Computed values

compound, space group, system, measured, method, remark, theoretical E_gap [eV]
Sc₅PdNi₄, P4/mmm, "(110)-oriented surface, 4.5 Å thick layer", -, GGA-PBEsol, -, 0.00
KAsF₆ (potassium hexafluoroarsenate), C2/m, -, -, HSE12, -, 9.01
Mg₂ScSn₃, Cmmm, "(010)-oriented surface, 14.3 Å thick layer", -, GGA-PBEsol, -, 0.00
V₂MoO₆, P4₂/mnm, "(001)-oriented surface, 8.2 Å thick layer", -, HSE06 hybrid DFT, -, 0.00
Ca₃Ni₄In₄, -, "(001) thin film, ~8 Å thick, indexed on the ordered crystal's axes", -, DFT-LDA, -, 0.00
TiAu₅Zn₄, P4/mmm, -, -, r2SCAN meta-GGA, -, 0.00
SrZrPt₂, P4/mmm, "(110)-oriented surface, 9.6 Å thick layer", -, HSE06 hybrid DFT, -, 0.00
NiC₄N₂H₈O₄, C2/m, "2D sheet, layer count 2", -, vdW-DF2, -, 1.26
La₂CoNiO₆, R-3, "(11-20)-oriented surface, 5.4 Å thick layer", -, r2SCAN meta-GGA, -, 0.00
Rb2ZrCl4Br2, C2/m, "(010) surface, 7.2 Å film", "bulk Rb2ZrCl4Br2 (alloy, Fm-3m): optical gap 3.78 eV (optical band gap)", HSEsol, -, 4.58
Zr₃CoRuSn₃, P-62c, -, -, BLYP, -, 0.00
Ti₃SiO₈, Immm, -, -, QSGW, -, 3.97
cotunnite hafnium dioxide, -, "(010)-oriented surface, 8.2 Å thick layer", bulk HfO2 (phase not stated): band gap 5.8 eV (approximate value), HSE06 hybrid DFT, -, 5.46
Cu2GeSe3, Cmc21, -, Cu2GeSe3 (Imm2): band gap 0.78 eV, GGA-PBEsol, doubtful: the gap is so narrow that the bands may be crossed or inverted, 0.04
Ca4GeTe3S2, P1, -, -, r2SCANh, -, 2.56
LaCuIn, P-62m, "(10-10)-oriented surface, 12.9 Å thick layer", -, BEEF-vdW, -, 0.00
HfZrTiNi₄AsP₃, Pm, -, -, DFT-LDA, -, 0.00
Mg3Y3CuSi2, P-62m, -, -, HSE06 hybrid DFT, -, 0.00
MoWO₃, R3c, -, -, PBEsol+DMFT, -, 0.00
KLiZnTe₂, C2/m, "(100)-oriented surface, 12.0 Å thick layer", -, SCAN+rVV10, -, 1.93
Sn₂OFBr, Cmme, "(110)-oriented surface, 7.7 Å thick layer", -, HISS, -, 2.90
Pt₄Ag, -, "(101) thin film, ~10 Å thick ({531} of the parent cubic lattice)", -, HISS, -, 0.00
In₈GaSn₆, R-3, "(0001)-oriented surface, 12.7 Å thick layer", -, HISS, -, 0.00
DyCo₂Si₂, I4/mmm, "(100)-oriented surface, 3.8 Å thick layer", -, GGA-PBEsol, -, 0.00
IrCuAl₂, Cmme, "(110)-oriented surface, 6.4 Å thick layer", -, rev-vdW-DF2, -, 0.00
Sc4FeCo3, I4/mmm, -, -, HSE06 hybrid DFT, -, 0.00
CaScAu₄, P4/mmm, "(110)-oriented surface, 10.1 Å thick layer", -, HSE06 hybrid DFT, -, 0.00
Mg3RuRh2Sn3, P-62m, "(10-10) surface, 13.0 Å film", -, HSE06 hybrid DFT, -, 0.00
HfNi₆Ge₆, P6/mmm, -, -, r2SCAN meta-GGA, -, 0.00
MgScGa, P6₃/mmc, "(10-10)-oriented surface, 4.1 Å thick layer", -, r2SCAN+SOC, -, 0.00
YZr₂Zn, P4mm, "(110)-oriented surface, 9.3 Å thick layer", -, GGA-PBEsol, -, 0.00
pyrite palladium pernitride, -, "(110)-oriented surface, 5.1 Å thick layer", -, HSE03, -, 0.00